Computed values

compound  symmetry  system  method  atomic volume [Å³/atom]  experiment
Sn3GeSe8  P-3m1  -  rev-vdW-DF2  25.4  -
6H-ZnS  -  input structure in space group P63mc  PET-MAD-S 1.6 (machine-learned potential)  19.6  ZnS (16-layer polytype, P63mc): volume = 19.78 Å³/atom (diffraction)
ordered Ge1.5Sn1.5N4  Imm2, orthorhombic  -  PBE  12.0  -
LaBiAl2O6  R32, rhombohedral  under biaxial strain of +2% in the (0001) plane  r2SCAN+D3(BJ)-ATM  11.1  -